Computed values

| Crystal | Symmetry | System | Method | Remark | Result | experiment |
|---|---|---|---|---|---|---|
| orthopyroxene-type manganese metagermanate | - | - | vdW-DF-cx | - | calculated E_gap 0.35 eV | - |
| epsilon-iron monosilicide | P2₁3 | - | MS2 | - | site-resolved spin magnetic moment of Fe 0.00 Bohr magnetons | - |
| Y-124 (Y124) | - | - | r2SCANh | - | total magnetic moment per atom 0.02 μB per atom | - |
| C15 HoIr₂ | - | - | SCAN | - | cell parameter a 7.444 angstrom | a = 7.49 Å (C15 Cu2Mg type) |
| CoGa3 | P42/mnm | - | r2SCAN | - | cell parameter a 6.179 angstrom; c-axis length 6.404 angstrom | a = 6.26, c = 6.48 Å (CoGa3 type, tP16) |
| cubic aluminum antimonide | F4̄3m | on the r2SCAN+rVV10 structure | AFQMC | in a supercell of 8 atoms, carried to the infinite crystal by the RPA | volume 28.9 Å^3/atom | volume 28.86 Å³/atom (diffraction) |
| cubic Mn₅Si₃O₁₂ | Ia3̄d | - | LDA | - | enthalpy of formation -2.16 eV per atom | - |
| cubic zinc telluride | - | - | HSE06+D3 | - | cell parameter a 6.044 angstrom | a = 6.082 Å (zincblende, 298 K) |
| Cs2CdGe3S8 | P212121 | - | HSE06 | - | cell parameter a 7.536 angstrom; b-axis lattice constant 13.592 angstrom; c-axis length 17.219 angstrom | a = 7.419, b = 12.51, c = 17.084 Å (293 K, diffraction, on the paper's own axes) |
| orthorhombic gadolinium aluminate | - | - | LDA | - | enthalpy of formation -3.69 eV per atom | formation enthalpy -1785 kJ/mol (perovskite, 298 K) |
| zinc-blende aluminium phosphide | - | - | B3LYP | - | cell parameter a 5.518 angstrom | a = 5.464 Å (zincblende) |
| high-temperature Ru₂Ge₃ | - | - | revPBE+D3 | - | cell parameter a 5.704 angstrom; c-axis length 9.182 angstrom | a = 5.709 Å (tetragonal Ru2Si3 type, x-ray diffraction) |
| cubic potassium fluoride | Fm3̄m | - | HSE06 | - | Debye temperature TD 330 K | Debye temperature 321.4 K (rock salt, single crystal, 298 K, from elastic constants, Hill average of room-temperature elastic constants, ultrasonic pulse) |
| NaH | Fm-3m | - | PBEsol | - | cell parameter a 4.795 angstrom | a = 4.89 Å (rock salt) |
| LiEuPSe4 | Ama2 | - | optB86b-vdW | in its own antiferromagnetic order | total magnetic moment per atom 0.00 μB per atom | - |
| tetragonal neodymium ditelluride | P4/nmm | - | revTPSS | - | volume 30.3 Å^3/atom | volume 29.30 Å³/atom (diffraction) |
| monoclinic zirconium oxide | P2₁/c | - | vdW-DF3-opt2, Reuss's bound, as under hydrostatic pressure | - | bulk elastic modulus 151 GPa | bulk modulus 187 GPa (single crystal, average of single-crystal elastic constants from Brillouin scattering) |
| rock-salt EuSe | Fm-3m | - | PBE+D3 | the same as without the splitting, since it is a metal in PBE+D3 | highest phonon frequency as q → 0 including the nonanalytic term 148 1/cm | zone-centre LO phonon 182 cm⁻¹ (cubic, 300 K, IR measurement) |
| β-dimolybdenum nitride | - | - | vdW-DF3-opt2 | - | enthalpy of formation -0.42 eV per atom | formation enthalpy -69.61 kJ/mol (powder, 298 K, combustion calorimetry) |
| Hg3AsS4Cl | P63mc | on the r2SCAN structure | DD-RSH-CAM with spin-orbit coupling | - | calculated direct band gap 3.10 eV | - |
| rock-salt lead(II) telluride | Fm3̄m | - | r2SCAN+D3 | - | enthalpy of formation -0.49 eV per atom | formation enthalpy -68.6 kJ/mol (cubic, 298 K) |
| rutile-type cobalt difluoride | - | - | PBEsol | - | isotropic shear modulus 36.9 GPa; Young's modulus (isotropic average) 100 GPa; polycrystalline Poisson's ratio ν 0.357; elastic modulus C11 132 GPa; elastic modulus C12 104 GPa; elastic modulus C13 97.6 GPa | shear modulus 39.22 GPa (rutile, 298 K, Hill average from single-crystal elastic constants, resonance), Poisson's ratio 0.347 (rutile, 298 K, Hill average from single-crystal elastic constants, ultrasonic pulse) |
| scheelite-type barium tungstate | - | - | optB86b-vdW | - | bulk elastic modulus 63 GPa | bulk modulus 57 GPa (scheelite, powder x-ray diffraction under pressure) |
| Sr2AlNbO6 | Fm-3m | - | PBEsol | - | enthalpy of formation -3.10 eV per atom | - |